Crystal  Space group  Case  experiment  Functional  Calculated band gap [eV]
Sn$_3$Ge$_5$C$_2$  Imm2  -  -  revPBE+D3(BJ)  0.00
PbSi$_5$C$_6$  P3m1  -  -  HSE06@PBE  0.94
orthorhombic Cu$_3$AsS$_4$  -  +1.6% biaxial strain in the (001) plane, other dimensions held  unstrained Cu3AsS4 (Pmn21): band gap = 1.24 eV  PBEsol0  1.59
SnGe3  P-4m2  -1% uniaxial strain along [110]  -  r2SCAN meta-GGA  0.00
Zr3N2O3  Cmc21  -  -  WC  2.73
Sn2TeS  P4/mmm  on the lattice of Pb2TeS  -  rev-vdW-DF2  0.00
SiO$_2$  I4$_1$/amd  -  SiO2 (phase not stated): band gap = 9.0 eV (300 K)  HSE06 hybrid DFT  8.10
Cr$_2$PI  Pmn2$_1$  -1% uniaxial strain along [001]  -  DFT (PBE)  0.00